hexagonal VBaSe₃ / PET-OMat-S (machine-learned potential) / volume 26 Å³/atom; vs experimental value: volume 24.87 Å³/atom (diffraction)
AlGaSbAs in Pm / PBE+D3(BJ) / shear modulus (Hill average) 35.13 GPa / Young's modulus (Hill average) 88.21 GPa / highest zone-centre vibration of the computed cell 350.2 cm⁻¹ / energy of mixing from GaAlSb2 and GaAlAs2 in the R3m structure 32.16 meV/atom / Poisson's ratio (Hill average) 0.255 / Vickers hardness (empirical estimate) 5.305 GPa
Sn₂HfS₅Se in Cm, ultrathin sheet, 1-layer / PBE+D3(BJ) / cleavage energy 0.3 J/m2
AlLuLa₂O₆ in C2/m / HSE06@PBE / theoretical band gap 6.0 eV
BiSbTe₃ in C2/m, ultrathin sheet, 2 ML / vdW-DF2 / electron affinity 4.3 eV
ordered Ga₀.₈Al₀.₂N in I4̄, (100) facet, film thickness 7.1 Å / DFT (PBE) (remark: doubtful: it includes the strain energy of another functional's geometry) / surface energy 3.3 J/m2
Hf2ZrTi2N5 in C2/m / AM05 / density of states within about 0.4 eV of the Fermi level 0.392 states/eV per atom
InSc₂Y₂N₅ in C2/m, neutral N monovacancy (next to 2 Sc and 4 Y), vs. pure elements, 30 atoms/cell / PW91 (remark: doubtful: it includes the strain energy of another functional's geometry) / defect formation energy 3.7 eV